Q: What does HSE06@PBE give for a (001)-oriented AsIr2S2Sb surface in P21 (17.7 Å thick)?
A: The VBM depth below vacuum is 5.39 eV.

Q: What does DFT (r2SCAN) give for the (100) surface of La2Ni2In in P4/mbm (3.8 Å film) (remark: doubtful)?
A: The work function φ is 2.39 eV.

Task: estimate the DFT (PBEsol) result for a neutral Mo vacancy in WMoC in P3m1 (27-atom cell).
Answer: mean outward NN displacement Δr around the defect -0.057 Å and largest host-atom relaxation distance 0.057 Å

Q: What does DFT (PBEsol) give for CuNbO3 in R-3c?
A: The volume is 10.9 Å^3/atom.
Experiment gives CuNbO3 (C2/m) a volume of 13.54 Å³/atom (diffraction).

Task: estimate the HSE06@PBE result for a 2D sheet of Bi2Sb2SeTe5 in Pm (layer count 1) (remark: doubtful).
Answer: electron affinity χ 4.03 eV

Q: What does SevenNet-l3i5 (machine-learned potential) give for ClEu4F7 in P-43m?
A: The volume is 18.3 Å^3/atom.

Q: What does rev-vdW-DF2 give for a (11-20)-oriented N2RuZr surface in R-3m (9.9 Å thick) (remark: doubtful: it includes the strain energy of another functional's geometry)?
A: The γ_surf is 3.15 J m⁻².

Q: What does RPBE give for Ga substituting for Si in HfSiO4 in F-43m (1 in 4)?
A: The net magnetic moment of the simulation cell (spin only) is 1 μ_B and the highest spin moment of any atom is 0.100 μ_B.

Task: estimate the vdW-DF-cx result for a (101)-oriented AuNa2 surface in I4/mcm (4.3 Å thick).
Answer: work function φ 2.40 eV

Task: estimate the DFT (PBEsol) result for RbGaO2 in I41/amd.
Answer: volume 18.2 Å^3/atom

Task: estimate the MS2 result for the point defect Mg_{Y}^× in C14 Mg2Y (cell size N_atoms = 36).
Answer: near-Fermi-level density of states (DOS, window half-width ≈ 0.4 eV) 0.933 states/eV per atom

Q: What does DFT (PBEsol) give for the (001) surface of PdNi2 in C2/c (4.2 Å film)?
A: The work function φ is 5.20 eV.

Task: estimate the DFT (r2SCAN) result for MoN2Ti in C2/m.
Answer: near-Fermi-level density of states (DOS, window half-width ≈ 0.4 eV) 0.347 states/eV per atom

Task: estimate the DFT (PBEsol) result for a (11-20)-oriented ordered Sn0.25Si0.25Ge0.5 surface in R3m (H-terminated 8.2 Å slab).
Answer: electron affinity χ 3.52 eV

Task: estimate the DFT (LDA) result for S2Se2SnZr in Pm (remark: doubtful: it includes the strain energy of another functional's geometry).
Answer: formation energy from the elements -0.96 eV atom⁻¹

Task: estimate the vdW-DF2 result for a 2D sheet of graphite (C) in P63/mmc (4-layer stack).
Answer: work function φ 4.54 eV
Experimentally, C (graphene monolayer, P63/mmc) has a work function of 4.65 eV (monolayer, ultraviolet photoemission spectroscopy).